Calculated properties

TiTa2 (space group P-3m1) by r²SCAN → calculated Eg 0.0 eV
K2NiF4-type strontium orthostannate (space group I4/mmm) by B3LYP → calculated Eg 4.6 eV [experiment: Sr2SnO4 (Cmce): optical gap = 4.6 eV (roughly, at an unstated temperature, by optical absorption)]
lithium zinc phosphide (space group F-43m) by r²SCAN+rVV10 → calculated Eg 1.5 eV [experiment: band gap = 2.12 eV (95 K)]
Ruddlesden-Popper Ca4Ti3O10 by HSE06 → calculated Eg 4.0 eV
NaY3SiS7 (space group P63) by HSE06 → calculated Eg 3.1 eV
Lu2Sc2NH4 (space group P-3m1) by PBE → calculated Eg 0.0 eV
Th7In9 (space group I4/mmm) by PBE → calculated Eg 0.0 eV
KYCu2O4 (space group P4/mmm) by r²SCAN → calculated Eg 0.2 eV